Calculated properties

Within PBE, hexagonal RuNbN2 (P-6m2) is found to have a calculated band-gap energy of 0.0 eV. Within WC, tetragonal HfPd2Si2 (I4/mmm) (in the unit cell of HfNi2Si2) is found to have a DOS near EF (about ±0.2 eV) of 0.464 states/eV per atom. zinc-blende BN was studied in LDA, where its mh* (harmonic average over directions) equals 0.526 mₑ. Within PBEsol+U, MgZnO2 (P-6m2) (-3% biaxial strain in the (0001) plane) is found to have a me* of 0.29 mₑ. tetragonal TiGeSb (P4/nmm) was studied in r²SCAN, where its DOS near EF (about ±0.2 eV) equals 0.411 states/eV per atom, its direction-averaged ωp equals 4.041 eV, its bare in-plane plasma frequency ωp,ab equals 4.676 eV, its Drude plasma frequency for light polarized along c equals 2.293 eV, its product of resistivity and electron mean free path, averaged over directions equals 17.00 10⁻¹⁶ Ω m² and its bulk resistivity × MFP, basal plane equals 12.78 10⁻¹⁶ Ω m². Within r²SCAN, CaO (under 5 GPa) is found to have a V/N of 13 Å3/atom. Experiment gives CaO (Fm-3m) at ambient pressure a volume of 13.92 Å³/atom (300 K, diffraction). Within PBEsol, antifluorite K2Se (Fm-3m) is found to have a lowest zone-centre optic mode frequency (negative when imaginary) of 121.7 1/cm, an average κL at room temperature of 2.865 W/(m·K) and an average lattice thermal conductivity of the isotopically pure crystal at room temperature of 2.898 W/(m·K). cubic AuAgLi2 (Fm-3m) (in the unit cell of AuAgZn2) was studied in vdW-DF-cx, where its second-order elastic constant C44 equals 45.78 GPa and its VRH Poisson's ratio equals 0.320. tetragonal Hf2NbC2N (I4mm) was studied in PET-OMAD-S (machine-learned potential) (remark: without LO-TO splitting), where its highest-frequency Γ mode without LO–TO splitting equals 640 1/cm. B3 ZnO (biaxial ε∥ = +0.75%, (001) plane) was studied in RPBE, where its strain energy per atom equals 0.422 meV per atom and its average in-plane stress (tensile positive) equals 0.730 GPa. Within HSE06@PBE, trigonal CdBeSSe (P3m1) is found to have a calculated direct band gap of 2.872 eV. zinc-blende InP (F-43m) (+2% biaxial strain in the (111) plane) was studied in PET-OMat-S (machine-learned potential), where its V/N equals 27 Å3/atom. Experiment gives unstrained InP (F-43m) a volume of 25.27 Å³/atom (diffraction). delafossite PtCoO2 was studied in PBEsol, where its a equals 2.809 Å, its length of lattice vector c equals 17.72 Å, its volumetric mass density equals 11.76 g/cm3 and its average nearest-neighbor distance equals 1.913 Å. In experiments on it, a = 2.82, c = 17.8 Å (delafossite). Within PBEsol, trigonal In2AlN3 (P-3m1) is found to have an a of 3.147 Å, a length of lattice vector c of 7.794 Å, a volumetric mass density of 7.419 g/cm3 and an average nearest-neighbor distance of 2.201 Å. tetragonal InPS4 (I-4) was studied in PBEsol, where its calculated band-gap energy equals 2.3 eV. Experiment gives it a band gap of 3.44 eV. wurtzite HgTe (P63mc) was studied in LDA, where its calculated band-gap energy equals 0.0 eV. Measurements on HgTe (zincblende, F-43m) find a band gap of 0.0 eV (298 K, zero-gap, direct). Within PBEsol, BeTe (F-43m) is found to have a mh* (harmonic average over directions) of 0.276 mₑ. Within PBE, tetragonal BaCu2Se2 (I4/mmm) is found to have a V/N of 22 Å3/atom. In experiments on it, the volume is 21.52 Å³/atom (diffraction). B2 IrAl (Pm-3m) (under 8 GPa) was studied in r²SCAN, where its intrinsic resistivity at 300 K equals 3 micro-ohm cm. NiAs-type IrSn (P6_3/mmc) (biaxial ε∥ = -1.6%, (0001) plane) was studied in PBEsol, where its bulk resistivity × MFP, basal plane equals 9.624 10⁻¹⁶ Ω m², its ρ × λ parallel to the c axis equals 14.60 10⁻¹⁶ Ω m², its strain energy per atom equals 7.899 meV per atom and its average in-plane stress (tensile positive) equals -4.187 GPa. rhombohedral TlBiS2 (R-3m) (under 2 GPa) was studied in HSE06, where its calculated band-gap energy equals 0.5 eV. Experiment gives TlBiS2 (R-3m) at ambient pressure a band gap of 0.4 eV. zinc-blende InN was studied in PBEsol, where its V/N equals 16 Å3/atom. Experimentally, InN (P63mc) has a volume of 15.39 Å³/atom (diffraction). Within r²SCAN, fcc Ca (Fm-3m) is found to have a DOS near EF (about ±0.4 eV) of 1.037 states/eV per atom. Ti3RuOs2 (P-3m1) was studied in PET-OMAD-S (machine-learned potential), where its K0 equals 224 GPa.